Simulation summary

GGA-PBE predicts that orthorhombic tridymite (SiO2) (C2221) (+3% biaxial strain in the (100) plane) (remark: doubtful) has a hole eff. mass (directional harmonic avg.) of 1.880 m0.
GGA-PBEsol predicts that rhombohedral SnSi7 (R3m, no. 160) has a crystallographic density Dx of 3.027 g/cm³, a mean distance to the closest neighbouring atom of 2.374 angstrom, an a-axis lattice constant of 3.932 angstrom, a lattice parameter c of 38.74 angstrom and an average of the 4 shortest interatomic distances from the Sn site of 2.522 angstrom.
GGA-PBEsol gives B33 ZrNi (Cmcm, no. 63) (10 GPa) an a-axis lattice constant of 3.180 angstrom, a b of 9.673 angstrom, a lattice parameter c of 3.960 angstrom, a crystallographic density Dx of 8.174 g/cm³, a mean distance to the closest neighbouring atom of 2.575 angstrom and a shortest Ni–neighbor distance in the first coordination shell of 2.551 angstrom. In the lab, ZrNi (Cmcm) shows a = 3.268, c = 4.101 Å (on the paper's own axes).
vdW-DF-C09 predicts that rhombohedral GeSi3O8 (R3m, no. 160) has a calculated bandgap of 4.56 eV.
r²SCAN gives orthorhombic CdZn3S2Te2 (Cmm2, no. 35) a V/N of 25.3 A^3/atom.
PBE+D3(BJ) gives α-SnO (P4/nmm) (-2.25% biaxial strain in the (001) plane) a DOS within ~0.2 eV of EF of 0.064 states/eV per atom, a strain energy per atom of 9.751 meV atom⁻¹ and an average in-plane stress (tensile positive) of -4.058 GPa.
MACE-MPA-0 (machine-learned potential) predicts that trigonal PbGaSnH (P3m1, no. 156) has a softest optical mode frequency at q = 0 (negative if unstable) of -45.07 cm^-1.
SevenNet-l3i5 (machine-learned potential) gives Ag4PdAuSn2 (Pm) a softest optical mode frequency at q = 0 (negative if unstable) of 43.91 cm^-1.